First-principles data

r2SCAN meta-GGA gives hexagonal ScRhGa (P-6m2, hexagonal) a volume of 16.7 Å³/atom. MACE-MPA-0 (machine-learned potential) gives tetragonal CaRuO4 (I4_1/a, tetragonal) (+0.5% isotropic strain within the (001) plane) a volume of 13.7 Å³/atom. GGA-PBEsol predicts that orthorhombic Bi2O3 (Fdd2, orthorhombic) has a volume of 23.7 Å³/atom. As measured, Bi2O3 (P-421c) has a volume of 16.91 Å³/atom (diffraction). r2SCAN meta-GGA gives monoclinic Ta3Nb3As3Sb2P (C2, monoclinic) (-0.75% isotropic strain within the (001) plane) a volume of 18.2 Å³/atom.